Computed values

According to GFN1-xTB (tight binding), rock-salt aluminum arsenide has a volume of 16.5 Å³ per atom. When AlAs (F-43m) is measured, the volume is 22.67 Å³/atom (diffraction).
According to DFT (PBEsol), neutral Ag_i in rock-salt silver chloride (32-atom cell) has a largest shift of a host atom of 1.105 Å.
According to r2SCAN meta-GGA, the (111) surface of fcc cobalt (10.0 Å film) (remark: doubtful: it includes the strain energy of another functional's geometry) has a surface energy of 2.80 J/m². When Co (Fm-3m) is measured, the mean surface energy is 1.95 J/m² (solid at melting point).
At the DFT (PBE) level, In substituting for Si (site 2 of 2) in Ba2AgSi3 (Fddd) (1 in 12) shows a substitution energy of 0.65 eV.
At the DFT (PBE) level, neutral V_Al (next to 2 As and 2 Sb) in orthorhombic Al3AsSb2 (No. 44) (30-atom cell, from the pure elements) (remark: doubtful: it includes the strain energy of another functional's geometry) shows a defect formation energy of 2.65 eV.
At the revPBE level, hcp silver shows a calculated band gap of 0.00 eV. When Ag (phase not stated) is measured, the band gap is 0 eV (a metal, no gap).
According to BLYP, half-Heusler IrMnSb has a density of states within about 0.4 eV of the Fermi level of 0.443 states/eV per atom, a spin polarisation near the Fermi level of 50.77 % and a largest spin moment on one atom of 3.327 μB.
According to r2SCAN meta-GGA, the (11-20) surface of In3GaAlSb5 (R3m) (6.8 Å film) has an electron affinity of 4.48 eV.
At the DFT (PBEsol) level, the (110) surface of tetragonal YScN2 (No. 123) (4.7 Å film) shows a surface energy of 1.05 J/m².
According to DFT (PBE), neutral Sb_Bi in a sheet of BiSbSeTe2 (35-atom cell, from the pure elements) has a defect formation energy of 0.27 eV.
At the PBE0@PBE level, the (11-20) surface of CuPt-ordered InGaP2 (No. 160) (8.0 Å film) shows a calculated band gap of 2.69 eV. Experimentally, bulk InGaP2 (R3m) has a band gap of 1.8 eV (spontaneously ordered sample, approximate value).
According to rev-vdW-DF2, a free-standing 2D crystal of rhombohedral TiSnTaS6 (No. 146) (2 layers) has a density of states within about 0.2 eV of the Fermi level of 0.205 states/eV per atom.
According to DFT (PBEsol), orthorhombic TiSnS4 (No. 74) (remark: doubtful: it includes the strain energy of another functional's geometry) has an energy of formation of -0.83 eV per atom.
At the DFT-LDA level, SiGe3N4O2 (P1) (remark: doubtful) shows a hole mass (harmonic mean over directions) of 2.268 m_e.
According to DFT (PBE), the (001) surface of B27-titanium monoboride (4.5 Å film) has a density of states within about 0.2 eV of the Fermi level of 1.020 states/eV per atom.
At the BLYP level, a neutral Si vacancy in fluorite-type CoSi2 (Fm-3m) (24-atom cell, Co-rich) (remark: doubtful: it includes the strain energy of another functional's geometry) shows a defect formation energy of 0.80 eV.